Computed values

* trigonal Te (P3₁21), biaxial ε∥ = -0.75%, (101̄0) plane: PBEsol (remark: without LO-TO splitting) highest phonon wavenumber at q = 0 (without LO–TO splitting) 135 cm⁻¹ [expt.: unstrained Te (P3121): highest zone-centre phonon = 141.2 cm⁻¹ (powder, Raman)]
* monoclinic Mg₅O₇Zn₂ (C2/m): rigid-ion Morse (force field) (remark: without LO-TO splitting) highest phonon wavenumber at q = 0 (without LO–TO splitting) 658 cm⁻¹
* Al4TeSeS2 (P3m1): LDA (remark: without LO-TO splitting) highest phonon wavenumber at q = 0 (without LO–TO splitting) 468 cm⁻¹
* δ-NNb: PBE (remark: without LO-TO splitting) highest phonon wavenumber at q = 0 (without LO–TO splitting) 384 cm⁻¹